Calculated properties

| Formula | Symmetry | System | Method | Remark | Result | experiment |
|---|---|---|---|---|---|---|
| BaMnP2S8 | P-3 | - | LDA | - | me* 0.57 m_0 | - |
| V3Mo2Pd | P4/mmm | neutral Mo-on-V antisite (next to 4 Mo, 4 Pd and 6 V), 24-atom cell | r2SCAN+SOC | - | DOS within ~0.4 eV of EF 0.903 states/eV per atom | - |
| V3B4 | Immm | (010) surface, 6.0 Å film | HSE06 | - | E_vac − EF 4.25 eV | - |
| Ag2ClBr | Fmm2 | (010) surface, 5.9 Å film | HSEsol | - | calculated Eg^dir 3.266 eV | - |
| Ca2Mg3Ir | P63/mmc | (10-10) surface, 15.3 Å film | PBEsol | - | DOS within ~0.2 eV of EF 0.644 states/eV per atom | - |
| Y3Sc4AlN8 | P2 | neutral Y vacancy (site 2 of 3), 32-atom cell | PBEsol | doubtful: the moment doesn't fit the electron count, so bands are partly filled on this k-mesh | cell spin magnetic moment 0.775 μB; highest spin moment of any atom 0.094 μB | - |
| BaF₄Mg(010) surface | Cmc2₁ | 14.6 Å thick film | r2SCAN | - | calculated bandgap energy 7.61 eV | bulk BaF4Mg (Cmc21): optical gap = 9.5 eV (absorption onset from transmission and excitation spectra) |
| Al₂Se₅ | C2/m | 2D sheet, thickness 1 layer | HSE06+D3 | - | IP 6.00 eV | - |
| Ca₃Mg₄Y₂(101̄0) surface | P3̄m1 | 9.5 Å thick film | r2SCAN | - | surface energy γ 0.87 J/m² | - |
| AlTi₃ | P6₃/mmc | Ir_Ti, 1 in every 18 substituted | PET-OMAD-S+D3(BJ) (machine-learned potential) | - | substitutional energy -1.09 eV | - |
| O₅RbSr₂Ta(010) surface | Immm | 9.4 Å thick film | PBEsol | - | electron affinity (EA) 3.29 eV | - |
| Pt2Sn | I4/mmm | (100) surface, 9.8 Å film | MS-PBEl | - | DOS within ~0.2 eV of EF 0.437 states/eV per atom | - |